Simulation summary

Fe2NiB3 (iron nickel boride) (Cmcm), -4.5% (001) biaxial strain / MACE-MPA-0 (machine-learned potential) / average volume per atom 8 A^3/atom
ordered Hf0.25Zr0.75C (P-43m) / PET-OMAD-S (machine-learned potential) / average volume per atom 16 A^3/atom
InCuO (Aem2) / revPBE / average volume per atom 18 A^3/atom
ordered W0.5Mo0.5O3 (Pm) / rVV10 / average volume per atom 13 A^3/atom
MnZrO3 (manganese zirconium oxide) (R-3) / PBE / average volume per atom 12 A^3/atom
WTiS2Te2 (P-6m2) / PBE+D3(BJ) / average volume per atom 21 A^3/atom
CoPtSi2 (cobalt platinum silicide) (Pmc21), +2.25% (001) biaxial strain / MACE-MPA-0 (machine-learned potential) / average volume per atom 14 A^3/atom
NaLiNb2O6 (sodium lithium niobium oxide) (R3), -0.8% axial strain in the [0001] direction / PBEsol / average volume per atom 11 A^3/atom
TaNiGe (tantalum nickel germanide) (P4/nmm) / MACE-MPA-0 (machine-learned potential) / average volume per atom 16 A^3/atom
Hf2Au intermetallic (I4/mmm), +1.5% (001) biaxial strain / PET-OMat-S (machine-learned potential) / average volume per atom 21 A^3/atom [experiment: unstrained Hf2Au (I4/mmm): volume 20.19 Å³/atom (diffraction)]
Ruddlesden-Popper Sr2SnO4 (I4/mmm), +2% biaxial strain in the (001) plane / WC / average volume per atom 15 A^3/atom
PtIrGe (F-43m) / PBEsol / average volume per atom 16 A^3/atom
Pb3SSeTe (P3m1) / PBEsol / average volume per atom 29 A^3/atom
In4SbAs3 (P-43m) / PBE / average volume per atom 31 A^3/atom
zinc-blende gallium arsenide / PBEsol / average volume per atom 23 A^3/atom [experiment: volume 22.59 Å³/atom (diffraction)]
Cd4Sn3Pb (I-42m) / MACE-MPA-0 (machine-learned potential) / average volume per atom 28 A^3/atom